DFT results

r2SCAN+U predicts that V3O3F2 (C2/c) has a volume of 11.1 Å³/atom.

r²SCAN predicts that TiFe5Si2 (P4/mmm) has a volume of 10.9 Å³/atom.

r²SCAN gives NaCu4As2 (P-3m1) a volume of 16.9 Å³/atom.

r2SCAN+rVV10 gives MnReO2Cl4 (I4/m) a volume of 20.6 Å³/atom.

HSE06 gives SrZnSbH (Cm) a volume of 21.6 Å³/atom.

r²SCAN gives Ag2CdFe2Se5 (Cmc21) a volume of 25.0 Å³/atom.

r2SCAN+rVV10 gives NaAcTc2O6 (Pmn21) a volume of 12.2 Å³/atom.

r2SCAN+rVV10 gives YCo3Ni2 (P6/mmm) a volume of 13.5 Å³/atom.

HSE06+D3 gives aluminum oxyfluoride (P21/c) a volume of 10.4 Å³/atom.

r²SCAN predicts that AgMgF5 (Imma) has a volume of 15.8 Å³/atom.

r2SCAN+rVV10 gives Rb2K5Br7 (Immm) a volume of 39.0 Å³/atom.

PBE gives CrNi (P4/mmm) a volume of 11.5 Å³/atom.

r2SCAN+rVV10 predicts that Fr6Te2BrCl (P4mm) has a volume of 52.1 Å³/atom.

In the lab, YbAgSb (Pnma) shows a volume of 24.57 Å³/atom (diffraction). PBE gives YbAgSb (Pnma) a volume of 24.8 Å³/atom.

r²SCAN gives Ti2ReO6 (P42/mnm) a volume of 10.6 Å³/atom.

r2SCAN+rVV10 predicts that calcium hafnate (Pnma) has a volume of 11.8 Å³/atom.

HSE06 predicts that matlockite-type strontium fluorobromide has a volume of 22.2 Å³/atom.

Experimentally, MgV2O4 (Fd-3m) has a volume of 10.66 Å³/atom (diffraction). r2SCAN+U predicts that MgV2O4 (P21/c) has a volume of 10.3 Å³/atom.

r²SCAN gives SrBiI (P4/nmm) a volume of 36.0 Å³/atom.

r²SCAN predicts that LaGaSi (I41md) has a volume of 22.5 Å³/atom.

In experiments on GdScO3 (Pnma), the volume is 12.47 Å³/atom (diffraction). PBE predicts that orthorhombic gadolinium scandate has a volume of 12.8 Å³/atom.

r²SCAN predicts that K2BaTa2O7 (I4mm) has a volume of 14.4 Å³/atom.

r²SCAN gives LiRaPt (P63/mmc) a volume of 26.7 Å³/atom.

r²SCAN gives vanadium diphosphide (C2/m) a volume of 13.6 Å³/atom.

r²SCAN predicts that Nb9Se (C2/m) (no spin) has a volume of 18.2 Å³/atom.

r2SCAN+rVV10 gives Cs2P4S11 (P1) a volume of 26.4 Å³/atom.

r2SCAN+rVV10 gives ScSi(SH)S3 (Cm) a volume of 20.9 Å³/atom.

r2SCAN+rVV10 predicts that Ca5Sb2Te3Cl10 (P-3m1) has a volume of 28.9 Å³/atom.

r²SCAN gives Dy4MgBi5 (R-3m) a volume of 30.8 Å³/atom.

HSE06 gives Sr2Hf2Ta2O11 (P21/m) a volume of 12.6 Å³/atom.

In experiments on KAuSe2 (P4/mbm), the volume is 27.16 Å³/atom (diffraction). r²SCAN predicts that KAuSe2 (P4/mbm) has a volume of 27.9 Å³/atom.

r²SCAN gives Cs2Ni3S4 (Fmmm) a volume of 24.5 Å³/atom.